Computed values

HfTe5 [Cmcm, no. 63], 2D sheet, 2 layers by HSE (remark: doubtful: the step to a band edge, which was taken from another method's bands, may not hold here) -> calculated bandgap energy 0.2 eV [measured: bulk HfTe5 (Cmcm): band gap = 0.01 eV (single crystal, 15 K, ARPES)]
Mn2RuPtP2 [Pmn21, no. 31], (100) slab, 3.6 Å film by r²SCAN -> calculated bandgap energy 0.0 eV
Y3NbO7 [Cmcm, no. 63] by GGA-PBE -> calculated bandgap energy 2.8 eV
Cs2PtH3F3 [Fmm2], (110) surface, 12.4 Å film by HSE -> calculated bandgap energy 3.9 eV